HSE06 hybrid DFT run on SnAl3Fe2 (Fd-3m) finished: V/N = 14.4 Å³ per atom
rev-vdW-DF2 run on ordered Hf0.5Zr0.5S0.25Se1.75 (P3m1) finished: V/N = 24.7 Å³ per atom
r2SCAN meta-GGA run on Sn4SiCGe4 (P1), at 3 GPa finished: V/N = 23.0 Å³ per atom
DFT (PBEsol) run on AlCoLa2O6 (R-3) finished: V/N = 10.7 Å³ per atom
DFT (PBEsol) run on Cr2TaTiN4 (Pmm2), at 4.5 GPa finished: V/N = 9.0 Å³ per atom
r2SCAN+rVV10 run on MgTeMoO6 (P2_12_12), +2% biaxial strain in the (001) plane finished: V/N = 13.2 Å³ per atom [experimental value: unstrained MgTeMoO6 (P21212): volume 13.12 Å³/atom (296 K, diffraction)]
HSE06 hybrid DFT run on InTlF6 (R-3) finished: V/N = 16.7 Å³ per atom
DFT (PBEsol) run on Pd5Co (R32), at 3 GPa finished: V/N = 13.9 Å³ per atom
vdW-DF3-opt2 run on SrAg4 (I4/mmm) finished: V/N = 22.9 Å³ per atom
DFT (PBEsol) run on Zn2CoFeHf8 (I4/mmm) finished: V/N = 18.0 Å³ per atom
MACE-MPA-0 (machine-learned potential) run on W2AlLiO8 (P-3m1) finished: V/N = 14.0 Å³ per atom
r2SCAN meta-GGA run on RhIr2Cr (P4/mmm) finished: V/N = 13.7 Å³ per atom